DFT results

tetragonal Ba2CuWO6 [I4/mmm], temperature: 300 / Boltzmann equation in r²SCAN+U (remark: without scattering by spins) / orientation-averaged phonon thermal conductivity at room temperature from r²SCAN+U Boltzmann transport calculations: 5.04 W/(m·K) / lowest directional κL at room temperature (r²SCAN+U): 3.35 W/(m·K) / ratio of the largest to the smallest principal lattice thermal conductivity at room temperature in r2SCAN with a Hubbard U correction: 1.8
paramontroseite vanadium dioxide, temperature: 300 / Boltzmann equation in r²SCAN+U (remark: without scattering by spins) / orientation-averaged phonon thermal conductivity at room temperature from r²SCAN+U Boltzmann transport calculations: 12.14 W/(m·K) / lowest directional κL at room temperature (r²SCAN+U): 7.86 W/(m·K) / ratio of the largest to the smallest principal lattice thermal conductivity at room temperature in r2SCAN with a Hubbard U correction: 2.2 [experiment: VO2 (P21/c): thermal conductivity 3.5 W/(m K) (polycrystal, 99% dense, 295 K, laser flash)]
monoclinic Cu5(AsO4)3 [C2/c], temperature: 300 / Boltzmann equation in r²SCAN+U (remark: without scattering by spins) / orientation-averaged phonon thermal conductivity at room temperature from r²SCAN+U Boltzmann transport calculations: 2.03 W/(m·K) / lattice thermal conductivity along the least conductive direction at room temperature (BTE, r2SCAN+U): 0.94 W/(m·K) / ratio of κph along the most conductive direction to that along the least conductive (300 K, Boltzmann equation, r²SCAN+U): 3.19
monoclinic PbCoGeO4 [P2_1], temperature: 300 / Boltzmann equation in r²SCAN+U (remark: without scattering by spins) / orientation-averaged phonon thermal conductivity at room temperature from r²SCAN+U Boltzmann transport calculations: 1.03 W/(m·K) / lattice thermal conductivity along the least conductive direction at room temperature (BTE, r2SCAN+U): 0.83 W/(m·K) / ratio of κph along the most conductive direction to that along the least conductive (300 K, Boltzmann equation, r²SCAN+U): 1.38
Ni5O7 [C2/m], temperature: 300 / Boltzmann equation in r²SCAN+U (remark: without scattering by spins) / orientation-averaged phonon thermal conductivity at room temperature from r²SCAN+U Boltzmann transport calculations: 17.77 W/(m·K) / lowest directional κL at room temperature (r²SCAN+U): 9.35 W/(m·K) / ratio of the largest to the smallest principal lattice thermal conductivity at room temperature in r2SCAN with a Hubbard U correction: 3.2
monoclinic KNi2CoO6 [C2/m], temperature: 300 / Boltzmann equation in r²SCAN+U / orientation-averaged phonon thermal conductivity at room temperature from r²SCAN+U Boltzmann transport calculations: 36.36 W/(m·K) / lowest directional κL at room temperature (r²SCAN+U): 2.06 W/(m·K) / ratio of the largest to the smallest principal lattice thermal conductivity at room temperature in r2SCAN with a Hubbard U correction: 27.4 / r2SCAN+U average phonon linewidth-to-frequency ratio at room temperature: 0.7 % / wave-like tunneling fraction of the lattice thermal conductivity at room temperature from the Boltzmann transport equation with r2SCAN+U: 1.66 %
orthorhombic CrPO4 (chromic phosphate) [Cmmm], temperature: 300, grain: 20 / Boltzmann equation in r²SCAN+U (remark: without scattering by spins) / orientation-averaged phonon thermal conductivity at room temperature from r²SCAN+U Boltzmann transport calculations: 50.40 W/(m·K) / lattice thermal conductivity along the least conductive direction at room temperature (BTE, r2SCAN+U): 28.99 W/(m·K) / ratio of κph along the most conductive direction to that along the least conductive (300 K, Boltzmann equation, r²SCAN+U): 2.12 / average lattice thermal conductivity at room temperature for a grain size of 20 nm (r2SCAN+U): 15.6 W/(m·K)
orthorhombic AlWO4 [Cmmm], temperature: 300 / Boltzmann equation in r²SCAN+U / orientation-averaged phonon thermal conductivity at room temperature from r²SCAN+U Boltzmann transport calculations: 24.46 W/(m·K) / lowest directional κL at room temperature (r²SCAN+U): 13.53 W/(m·K) / ratio of the largest to the smallest principal lattice thermal conductivity at room temperature in r2SCAN with a Hubbard U correction: 2.4 / r2SCAN+U average phonon linewidth-to-frequency ratio at room temperature: 1.2 % / wave-like tunneling fraction of the lattice thermal conductivity at room temperature from the Boltzmann transport equation with r2SCAN+U: 1.98 %
tetragonal Ca3VO4 [I4/mmm], temperature: 300 / Boltzmann equation in r²SCAN+U (remark: without scattering by spins) / orientation-averaged phonon thermal conductivity at room temperature from r²SCAN+U Boltzmann transport calculations: 18.69 W/(m·K) / lattice thermal conductivity along the least conductive direction at room temperature (BTE, r2SCAN+U): 17.11 W/(m·K) / ratio of κph along the most conductive direction to that along the least conductive (300 K, Boltzmann equation, r²SCAN+U): 1.14
BaMoO4 [P21/c], temperature: 300 / Boltzmann equation in r²SCAN+U / orientation-averaged phonon thermal conductivity at room temperature from r²SCAN+U Boltzmann transport calculations: 0.77 W/(m·K) / lattice thermal conductivity along the least conductive direction at room temperature (BTE, r2SCAN+U): 0.58 W/(m·K) / ratio of κph along the most conductive direction to that along the least conductive (300 K, Boltzmann equation, r²SCAN+U): 1.51 / r2SCAN+U average phonon linewidth-to-frequency ratio at room temperature: 5.3 % / r2SCAN+U coherence fraction κC/(κP + κC) at room temperature: 54 %
cubic Cs2Ni2(SeO4)3 [P2_13], temperature: 300 / Boltzmann equation in r²SCAN+U (remark: without scattering by spins) / orientation-averaged phonon thermal conductivity at room temperature from r²SCAN+U Boltzmann transport calculations: 1.16 W/(m·K) / lattice thermal conductivity along the least conductive direction at room temperature (BTE, r2SCAN+U): 1.16 W/(m·K) / ratio of κph along the most conductive direction to that along the least conductive (300 K, Boltzmann equation, r²SCAN+U): 1.00
trigonal KCoMn2O6 [P-31m], temperature: 300 / Boltzmann equation in r²SCAN+U (remark: without scattering by spins) / orientation-averaged phonon thermal conductivity at room temperature from r²SCAN+U Boltzmann transport calculations: 24.30 W/(m·K) / lowest directional κL at room temperature (r²SCAN+U): 2.02 W/(m·K) / ratio of the largest to the smallest principal lattice thermal conductivity at room temperature in r2SCAN with a Hubbard U correction: 17.5
tetragonal ZnFeO2 [P-4m2], temperature: 300 / Boltzmann equation in r²SCAN+U (remark: without scattering by spins) / orientation-averaged phonon thermal conductivity at room temperature from r²SCAN+U Boltzmann transport calculations: 9.39 W/(m·K) / lattice thermal conductivity along the least conductive direction at room temperature (BTE, r2SCAN+U): 7.01 W/(m·K) / ratio of κph along the most conductive direction to that along the least conductive (300 K, Boltzmann equation, r²SCAN+U): 1.51
monoclinic MnV2O6 (manganese metavanadate) [C2/m], temperature: 300 / Boltzmann equation in r²SCAN+U (remark: without scattering by spins) / orientation-averaged phonon thermal conductivity at room temperature from r²SCAN+U Boltzmann transport calculations: 3.15 W/(m·K) / lowest directional κL at room temperature (r²SCAN+U): 1.58 W/(m·K) / ratio of the largest to the smallest principal lattice thermal conductivity at room temperature in r2SCAN with a Hubbard U correction: 2.9
trigonal AlTiCl6 [P-31m], temperature: 300, grain: 20 / Boltzmann equation in r²SCAN+U+rVV10 (remark: without scattering by spins) / orientation-averaged phonon thermal conductivity at room temperature from r²SCAN+U Boltzmann transport calculations: 5.51 W/(m·K) / lattice thermal conductivity along the least conductive direction at room temperature (BTE, r2SCAN+U): 0.79 W/(m·K) / ratio of κph along the most conductive direction to that along the least conductive (300 K, Boltzmann equation, r²SCAN+U): 18.89 / mean phonon thermal conductivity κph at room temperature and 20 nm grain size calculated using r2SCAN with Hubbard U and van der Waals corrections: 2.8 W/(m·K)
cubic Mg3MnO4 [Pm-3m], temperature: 300, grain: 20 / Boltzmann equation in r²SCAN+U (remark: without scattering by spins) / orientation-averaged phonon thermal conductivity at room temperature from r²SCAN+U Boltzmann transport calculations: 23.94 W/(m·K) / lattice thermal conductivity along the least conductive direction at room temperature (BTE, r2SCAN+U): 23.94 W/(m·K) / ratio of κph along the most conductive direction to that along the least conductive (300 K, Boltzmann equation, r²SCAN+U): 1.00 / average lattice thermal conductivity at room temperature for a grain size of 20 nm (r2SCAN+U): 7.5 W/(m·K)
rhombohedral MnSn(BO3)2 [R-3], temperature: 300 / Boltzmann equation in r²SCAN+U (remark: without scattering by spins) / orientation-averaged phonon thermal conductivity at room temperature from r²SCAN+U Boltzmann transport calculations: 11.03 W/(m·K) / lowest directional κL at room temperature (r²SCAN+U): 8.10 W/(m·K) / ratio of κph along the most conductive direction to that along the least conductive (300 K, Boltzmann equation, r²SCAN+U): 1.54
MoO(OH) [Pmn21], temperature: 300 / Boltzmann equation in r²SCAN+U (remark: without scattering by spins) / orientation-averaged phonon thermal conductivity at room temperature from r²SCAN+U Boltzmann transport calculations: 36.21 W/(m·K) / lowest directional κL at room temperature (r²SCAN+U): 34.2 W/(m·K) / ratio of κph along the most conductive direction to that along the least conductive (300 K, Boltzmann equation, r²SCAN+U): 1.12
tetragonal Ti3SnO8 [P-4m2], temperature: 300 / Boltzmann equation in r²SCAN+U / orientation-averaged phonon thermal conductivity at room temperature from r²SCAN+U Boltzmann transport calculations: 9.11 W/(m·K) / lowest directional κL at room temperature (r²SCAN+U): 5.10 W/(m·K) / ratio of the largest to the smallest principal lattice thermal conductivity at room temperature in r2SCAN with a Hubbard U correction: 2.2 / r2SCAN+U average phonon linewidth-to-frequency ratio at room temperature: 3.0 % / wave-like tunneling fraction of the lattice thermal conductivity at room temperature from the Boltzmann transport equation with r2SCAN+U: 6.87 %
monoclinic V2WO8 [P2_1/c], temperature: 300 / Boltzmann equation in r²SCAN+U / orientation-averaged phonon thermal conductivity at room temperature from r²SCAN+U Boltzmann transport calculations: 2.11 W/(m·K) / lattice thermal conductivity along the least conductive direction at room temperature (BTE, r2SCAN+U): 1.53 W/(m·K) / ratio of κph along the most conductive direction to that along the least conductive (300 K, Boltzmann equation, r²SCAN+U): 1.60 / r2SCAN+U average phonon linewidth-to-frequency ratio at room temperature: 3.6 % / r2SCAN+U coherence fraction κC/(κP + κC) at room temperature: 36 %
Fe2Al2As2O9 [Pbam], temperature: 300 / Boltzmann equation in r²SCAN+U (remark: without scattering by spins) / orientation-averaged phonon thermal conductivity at room temperature from r²SCAN+U Boltzmann transport calculations: 9.16 W/(m·K) / lowest directional κL at room temperature (r²SCAN+U): 6.01 W/(m·K) / ratio of the largest to the smallest principal lattice thermal conductivity at room temperature in r2SCAN with a Hubbard U correction: 2
2H-CuAlO2 [P63/mmc], temperature: 300, grain: 20 / Boltzmann equation in r²SCAN+U / orientation-averaged phonon thermal conductivity at room temperature from r²SCAN+U Boltzmann transport calculations: 62.51 W/(m·K) / lattice thermal conductivity along the least conductive direction at room temperature (BTE, r2SCAN+U): 55.41 W/(m·K) / ratio of κph along the most conductive direction to that along the least conductive (300 K, Boltzmann equation, r²SCAN+U): 1.38 / average frequency-normalised phonon broadening at room temperature from r2SCAN+U Boltzmann transport calculations: 1.96 % / wave-like tunneling fraction of the lattice thermal conductivity at room temperature from the Boltzmann transport equation with r2SCAN+U: 0.44 % / average lattice thermal conductivity at room temperature for a grain size of 20 nm (r2SCAN+U): 16.4 W/(m·K) [experiment: CuAlO2 (delafossite, R-3m): thermal conductivity 3.5 W/(m K) (298 K)]
orthorhombic CaNpO4 (calcium neptunate) [Cmmm], temperature: 300 / Boltzmann equation in r²SCAN+U (remark: without scattering by spins) / orientation-averaged phonon thermal conductivity at room temperature from r²SCAN+U Boltzmann transport calculations: 9.66 W/(m·K) / lowest directional κL at room temperature (r²SCAN+U): 5.95 W/(m·K)
rhombohedral Cu13Mg3Co4Pt3Rh3O26 [R3], temperature: 300, grain: 50 / Boltzmann equation in r²SCAN+U / orientation-averaged phonon thermal conductivity at room temperature from r²SCAN+U Boltzmann transport calculations: 24.64 W/(m·K) / lattice thermal conductivity along the least conductive direction at room temperature (BTE, r2SCAN+U): 22.62 W/(m·K) / ratio of κph along the most conductive direction to that along the least conductive (300 K, Boltzmann equation, r²SCAN+U): 1.27 / average frequency-normalised phonon broadening at room temperature from r2SCAN+U Boltzmann transport calculations: 0.74 % / average lattice thermal conductivity at room temperature for a grain size of 50 nm (r2SCAN+U): 5.3 W/(m·K)
orthorhombic VF2 (vanadium(II) fluoride) [Pnma], temperature: 300 / Boltzmann equation in r²SCAN+U (remark: without scattering by spins) / orientation-averaged phonon thermal conductivity at room temperature from r²SCAN+U Boltzmann transport calculations: 8.37 W/(m·K) / lowest directional κL at room temperature (r²SCAN+U): 3.84 W/(m·K) / ratio of the largest to the smallest principal lattice thermal conductivity at room temperature in r2SCAN with a Hubbard U correction: 4
NaCuO2 [Cmcm], temperature: 300 / Boltzmann equation in r²SCAN+U / orientation-averaged phonon thermal conductivity at room temperature from r²SCAN+U Boltzmann transport calculations: 14.92 W/(m·K) / lowest directional κL at room temperature (r²SCAN+U): 5.01 W/(m·K) / ratio of the largest to the smallest principal lattice thermal conductivity at room temperature in r2SCAN with a Hubbard U correction: 6.6 / r2SCAN+U average phonon linewidth-to-frequency ratio at room temperature: 2.0 % / wave-like tunneling fraction of the lattice thermal conductivity at room temperature from the Boltzmann transport equation with r2SCAN+U: 2.02 %
AgCu3O2 [R-3m], temperature: 300 / Boltzmann equation in r²SCAN+U / orientation-averaged phonon thermal conductivity at room temperature from r²SCAN+U Boltzmann transport calculations: 2.47 W/(m·K) / lattice thermal conductivity along the least conductive direction at room temperature (BTE, r2SCAN+U): 2.10 W/(m·K) / ratio of κph along the most conductive direction to that along the least conductive (300 K, Boltzmann equation, r²SCAN+U): 1.53 / average frequency-normalised phonon broadening at room temperature from r2SCAN+U Boltzmann transport calculations: 3.40 % / wave-like tunneling fraction of the lattice thermal conductivity at room temperature from the Boltzmann transport equation with r2SCAN+U: 6.97 %
rhombohedral Mg4MnO5 [R-3m], temperature: 300, grain: 20 / Boltzmann equation in r²SCAN+U (remark: without scattering by spins) / orientation-averaged phonon thermal conductivity at room temperature from r²SCAN+U Boltzmann transport calculations: 17.51 W/(m·K) / lattice thermal conductivity along the least conductive direction at room temperature (BTE, r2SCAN+U): 11.06 W/(m·K) / ratio of κph along the most conductive direction to that along the least conductive (300 K, Boltzmann equation, r²SCAN+U): 1.87 / average lattice thermal conductivity at room temperature for a grain size of 20 nm (r2SCAN+U): 8.5 W/(m·K)
rhombohedral Mg9Ni16O32 [R3], temperature: 300 / Boltzmann equation in r²SCAN+U (remark: without scattering by spins) / orientation-averaged phonon thermal conductivity at room temperature from r²SCAN+U Boltzmann transport calculations: 6.85 W/(m·K) / lattice thermal conductivity along the least conductive direction at room temperature (BTE, r2SCAN+U): 6.51 W/(m·K) / ratio of κph along the most conductive direction to that along the least conductive (300 K, Boltzmann equation, r²SCAN+U): 1.16
orthorhombic CsCuO [Cmcm], temperature: 300 / Boltzmann equation in r²SCAN+U / orientation-averaged phonon thermal conductivity at room temperature from r²SCAN+U Boltzmann transport calculations: 1.38 W/(m·K) / lattice thermal conductivity along the least conductive direction at room temperature (BTE, r2SCAN+U): 0.77 W/(m·K) / ratio of κph along the most conductive direction to that along the least conductive (300 K, Boltzmann equation, r²SCAN+U): 2.92 / average frequency-normalised phonon broadening at room temperature from r2SCAN+U Boltzmann transport calculations: 5.62 % / wave-like tunneling fraction of the lattice thermal conductivity at room temperature from the Boltzmann transport equation with r2SCAN+U: 8.06 %
trigonal CsNi2CoO6 [P-31m], temperature: 300 / Boltzmann equation in r²SCAN+U+rVV10 / orientation-averaged phonon thermal conductivity at room temperature from r²SCAN+U Boltzmann transport calculations: 46.15 W/(m·K) / lattice thermal conductivity along the least conductive direction at room temperature (BTE, r2SCAN+U): 2.14 W/(m·K) / ratio of κph along the most conductive direction to that along the least conductive (300 K, Boltzmann equation, r²SCAN+U): 31.92 / average frequency-normalised phonon broadening at room temperature from r2SCAN+U Boltzmann transport calculations: 0.62 % / wave-like tunneling fraction of the lattice thermal conductivity at room temperature from the Boltzmann transport equation with r2SCAN+U: 1.63 %
β-barium orthotitanate, temperature: 300 / Boltzmann equation in r²SCAN+U / orientation-averaged phonon thermal conductivity at room temperature from r²SCAN+U Boltzmann transport calculations: 1.24 W/(m·K) / lattice thermal conductivity along the least conductive direction at room temperature (BTE, r2SCAN+U): 1.08 W/(m·K) / ratio of κph along the most conductive direction to that along the least conductive (300 K, Boltzmann equation, r²SCAN+U): 1.41 / r2SCAN+U average phonon linewidth-to-frequency ratio at room temperature: 5.0 % / r2SCAN+U coherence fraction κC/(κP + κC) at room temperature: 30 %